Computed values

MACE-MPA-0 (machine-learned potential) predicts that Ti2FeRh in Fm-3m has a cell volume per atom of 14 A^3/atom. r²SCAN predicts that C54 TiSi2 in Fddd has a K0 of 149 GPa. Measurements on TiSi2 (Fddd) find a bulk modulus of 148.9 GPa (single crystal, Hill average of Nakamura's measured elastic constants). GGA-PBEsol gives Hf2NiCu3Ga2 in P3m1 a formation enthalpy of -0.4 eV/atom. r²SCAN gives galena (lead monosulfide) a GH of 32.30 GPa, an E_Hill of 81.72 GPa, an elastic constant C11 of 138.7 GPa, an elastic constant C12 of 17.65 GPa, an elastic constant C44 of 20.62 GPa and a ν (Hill average) of 0.265. When PbS (Fm-3m) is measured, the shear modulus is 34.3 GPa (treated as isotropic solid), the Young's modulus is 84 GPa (cubic, polycrystal, 293 K, isotropic average from single-crystal data), the C11 is 126 GPa (cubic, single crystal, 298 K), the C12 is 29.8 GPa (galena, single crystal, 298 K), the C44 is 23 GPa (300 K) and the Poisson's ratio is 0.27 (polycrystal, PECS sintered). PBEsol+D3(BJ) predicts that a sheet of SrH2S2 (two layers, turned 180°, H over S) has a computed direct gap Eg,dir of 3.785 eV. optB88-vdW gives TiGaRuIr in F-43m (1 + 1 superlattice) a computed bandgap energy of 0.0 eV. r²SCAN predicts that BaMg2CuIn in I4mm has a DOS within ~0.4 eV of EF of 0.710 states/eV per atom. GGA-PBEsol gives Ni8N in Fm-3m a density of 8.912 g/cm³, an avg. NN distance rNN of 1.982 angstrom, a unit-cell parameter a of 7.117 angstrom and an average Ni nearest-neighbor distance of 2.001 angstrom. Experimentally, Ni8N (Fm-3m) has a = 7.25 Å (film, electron diffraction). GGA-PBEsol gives NbMo2Ru3 in P-6m2 a cell volume per atom of 15 A^3/atom. SevenNet-0 (machine-learned potential) gives Ga4Se4TeS in Imm2 (1 + 1 superlattice) a Debye temperature (elastic) of 178.7 K. GGA-PBEsol predicts that MgCdC3 in P2/c (2 + 2 superlattice) has a formation enthalpy of 0.6 eV/atom. SOGGA predicts that ZnWN2 in P63mc has a cell volume per atom of 10 A^3/atom. PET-OMat-S (machine-learned potential) gives beta-V2N in P-31m a formation enthalpy of -1.0 eV/atom. When V2N (P-31m) is measured, the formation enthalpy is -264.5 kJ/mol (298 K). TASK gives Nb2Ru4TiAl in P4/mmm (2 + 2 superlattice) (remark: doubtful: the average over energy may be far from the value at the Fermi level itself, and can even change the other way) a DOS within ~0.4 eV of EF of 0.587 states/eV per atom. r²SCAN predicts that orthorhombic Ag3Sn has a formation enthalpy of 0.0 eV/atom. Measurements on Ag3Sn (Pmmn) find a formation enthalpy of -18.8 kJ/mol (extrapolated from measurements at 327 to 427 K, at 298 K, by electromotive force measurements). AM05 gives Ti6HfAl in P-6m2 (1 + 1 superlattice) (remark: doubtful: it includes the strain energy of another functional's geometry) a formation enthalpy of -0.1 eV/atom.